[DFT (PBEsol)] F4 Gd3 S2 (I4/mmm), uniaxial [001] strain of +3%, laterally clamped: net moment = 2.26 μB per atom
[LAK] CaCu6Ga2 (P4/mmm), on the lattice of CaCu6Si2: density of states within about 0.2 eV of the Fermi level = 0.331 states/eV per atom
[DFT (PBEsol)] Au1 Sb2 (Fm-3m), at the lattice parameters of AuAl2: mean distance to the nearest neighbour = 2.598 Å, mean distance from the Sb site to its 4 nearest neighbours = 2.598 Å
[HSE06 hybrid DFT] BaAl2SnO6 (R-3), on the lattice of BaAl2PbO6: mean distance to the nearest neighbour = 2.011 Å, mean distance from the Sn site to its 6 nearest neighbours = 2.077 Å
[MACE-MPA-0 (machine-learned potential)] HfTa4MoSi4 (P4/m): volume = 15.4 Å³ per atom
[BLYP] zinc-blende MgTe, P = 4.5 GPa: volume = 32.0 Å³ per atom [experimental value: MgTe (P63mc) at ambient pressure: volume 32.42 Å³/atom (diffraction)]
[r²SCAN+SOC] Cl5 Cu1 Fr2 (P4/mmm): largest spin moment on one atom = 0.530 μB, largest orbital moment on one atom, in size = 0.038 μB
[v2-sregTM] Ag3 As2 O8 Sc1 (C2/m), +2.4% biaxial strain parallel to (100), zero out-of-plane strain (remark: doubtful): hole mass (harmonic mean over directions) = 3.994 m_e